1. ramsdellite TiO$_2$ (Pnma), point defect $\mathrm{Se_{O}}$ (site 1 of 2), 1 in 16: HSE calculated maximum bandgap in the neighbourhood of the Fermi energy 2.521 eV, calculated highest occupied to lowest unoccupied eigenvalue gap 2.521 eV [experiment: undoped TiO2 (phase not stated): band gap 3.0 eV (bulk)]
2. Li$_4$Ti$_5$O$_{12}$ (C2/c): vdW-DF2 calculated maximum bandgap in the neighbourhood of the Fermi energy 2.587 eV, calculated highest occupied to lowest unoccupied eigenvalue gap 2.587 eV [experiment: Li4Ti5O12 (alloy, Fd-3m): band gap 3.14 eV (film, 295 K, spectroscopic ellipsometry)]
3. RbZnInAs$_2$ (C2/m): DD-r2SCANH calculated maximum bandgap in the neighbourhood of the Fermi energy 1.308 eV, calculated highest occupied to lowest unoccupied eigenvalue gap 1.308 eV
4. NaAsS$_2$ (Cc): HSE calculated maximum bandgap in the neighbourhood of the Fermi energy 2.343 eV, calculated highest occupied to lowest unoccupied eigenvalue gap 2.343 eV [experiment: NaAsS2 (P21/c): band gap 2.23 eV]
5. ReSTe (F$\bar{4}$3m): HSE calculated maximum bandgap in the neighbourhood of the Fermi energy 0.546 eV, calculated highest occupied to lowest unoccupied eigenvalue gap 0.546 eV
6. Mg$_3$CdZn$_4$O$_8$ (C2), point defect $\mathrm{Al_{Zn}}$ (site 2 of 3), 12.5% Al: HSE calculated maximum bandgap in the neighbourhood of the Fermi energy 2.962 eV, calculated highest occupied to lowest unoccupied eigenvalue gap 0.000 eV
7. ZnTe (F-43m), Mo substituting for Zn, 1 in 16: HSE (remark: doubtful) calculated maximum bandgap in the neighbourhood of the Fermi energy 1.492 eV [experiment: undoped ZnTe (cubic, F-43m): band gap 2.25 eV (300 K)]
8. SrHfO$_3$ (Cmcm), point defect $\mathrm{Y_{Sr}}$ (8-fold site), 1 in 8: HSE (remark: doubtful: the k-mesh, or the interpolation on it, may be too coarse) calculated maximum bandgap in the neighbourhood of the Fermi energy 5.509 eV [experiment: undoped SrHfO3 (cubic perovskite, Pm-3m): band gap 6.1 eV]
9. BeSiSb2 (I-42d), B substituting for Si, 1 in 8: HSE calculated maximum bandgap in the neighbourhood of the Fermi energy 0.838 eV, calculated highest occupied to lowest unoccupied eigenvalue gap 0.000 eV
10. KLaO$_2$ (P6$_3$/mmc): LDA calculated maximum bandgap in the neighbourhood of the Fermi energy 3.625 eV, calculated highest occupied to lowest unoccupied eigenvalue gap 3.625 eV
11. Ag3VTe4 (Pmn21): HSE06+SOC (remark: doubtful) calculated maximum bandgap in the neighbourhood of the Fermi energy 0.733 eV, calculated highest occupied to lowest unoccupied eigenvalue gap 0.733 eV
12. Mg$_4$Zn$_4$S$_5$Se$_3$ (P3m1): DD-r2SCANH calculated maximum bandgap in the neighbourhood of the Fermi energy 3.545 eV, calculated highest occupied to lowest unoccupied eigenvalue gap 3.545 eV